Calculated properties

crystal & symmetry & system & method & remark & result & experiment \\
\hline
AgIn3 & P4/mmm & - & PBE & doubtful & near-Fermi-level density of states (DOS, window half-width ≈ 0.2 eV) 0.373 states/eV per atom & - \\
Ta2GeTe & Imm2 & (010) plane strained biaxially by +3% & PBEsol & - & volume 20 A^3/atom & - \\
GaS & - & 2D form, +2.4% equibiaxial in-plane strain & HSEsol & - & EA 4.0 eV & - \\
Cd2HgZnS4 & P3m1 & ordered P3m1 structure with 40% unlike-atom pairs & PBE+D3 & - & calculated bandgap energy 0.6 eV & - \\
CdZn2S2Se & P3m1 & (0001) plane strained biaxially by +2.4% & PBEsol & - & conduction-band effective mass 0.11 m₀ & - \\
Zr2CoNiSi4 & Pm & - & PBEsol & - & calculated bandgap energy 0.0 eV & - \\
Ba2TiTaO6 & P4/mmm & +2% biaxial strain in the (001) plane, other dimensions held & MACE-MPA-0 (machine-learned potential) & - & total energy per atom referenced to zero strain 12.59 meV per atom; average in-plane stress (σxx + σyy)/2 (tensile > 0) 6.940 GPa & - \\
rock-salt NaI & - & - & PBE & - & density 3.587 g/cc; average nearest-neighbor distance ⟨dNN⟩ 3.261 Å; a 6.523 Å; mean distance d_avg of the 6 nearest atoms from the I site 3.261 Å & density = 3.665 g/cm³ (NaCl type), a = 6.46 Å (300 K) \\
VWNbO6 & Cm & - & PET-OMat-S (machine-learned potential) & doubtful: it relaxed to a cell whose proportions differ from the given one's by over 8%; without LO-TO splitting & highest optical phonon frequency at Γ 730 cm-1 & - \\
cubic GeTe & - & - & PET-MAD-S 1.6 (machine-learned potential) & - & volume 27 A^3/atom & volume = 27.27 Å³/atom (diffraction) \\
Li2VBiO6 & R3 & in the Li2NbBiO6 lattice & r²SCAN+rVV10 & - & mh* (harmonic average over directions) 2.321 m₀ & - \\
Bi2S3 & - & 2D form, uniaxially strained by +3% along a shortest lattice vector & HSE06@PBE & - & calculated bandgap energy 1.5 eV & - \\
MgZnO2 & Pmc2_1 & uniaxial strain ε = +1% along [100] & PBEsol & - & calculated smallest direct gap 2.024 eV & MgZnO2 (alloy, P63mc): band gap = 4.5 eV (film) \\
alpha-Zr & P6_3/mmc & - & LDA & - & near-Fermi-level density of states (DOS, window half-width ≈ 0.2 eV) 1.045 states/eV per atom; average band velocity magnitude at EF 3.321 10⁵ m/s & - \\
CoMoSi4 & Cmme & - & PBE & - & formation enthalpy -0.2 eV per atom & - \\
TlSe-type InGaSe2 & - & +1.5% biaxial (110) strain at constant perpendicular cell length & r2SCAN & - & average nearest-neighbor distance ⟨dNN⟩ 2.635 Å; shortest bond length from Ga to its first coordination sphere 2.441 Å; d_max from Ga to its first coordination shell 2.444 Å & - \\
Sc2AlGaO6 & Cm & (010) plane strained biaxially by -2.4% & PBE & - & a 11.67 Å; unit-cell parameter b 3.132 Å; c 6.254 Å; density 4.290 g/cc; average nearest-neighbor distance ⟨dNN⟩ 1.923 Å; shortest bond length from Ga to its first coordination sphere 1.866 Å & - \\
PtNiGeSi & Pmn2_1 & - & rev-vdW-DF2 & - & electronic DOS g(EF) 0.310 states/eV per atom & - \\
PbSi3C2Ge2 & P3m1 & - & revPBE & - & calculated bandgap energy 0.0 eV & - \\
WHfO4 & P-42_1m & - & PBE & - & near-Fermi-level density of states (DOS, window half-width ≈ 0.4 eV) 0.373 states/eV per atom & - \\
SrPbCl4 & R-3m & +4.5% [11-20] uniaxial strain, lateral dimensions fixed & PET-MAD-S 1.6 (machine-learned potential) & - & total energy per atom referenced to zero strain 9.788 meV per atom; σ (uniaxial, tension positive) 2.319 GPa & - \\
W2Se3S & - & 2D form, -1% equibiaxial in-plane strain & PET-OMAD-S (machine-learned potential) & - & total energy per atom referenced to zero strain 3.301 meV per atom; average in-plane stress (tensile positive) -1.767 N/m & - \\
B6N5Sb & Amm2 & - & GFN1-xTB (tight binding) & - & calculated bandgap energy 0.0 eV & - \\
In2Ga3P5 & C2 & in the In2Ga3As5 lattice & PBE & - & bulk elastic modulus 37 GPa & - \\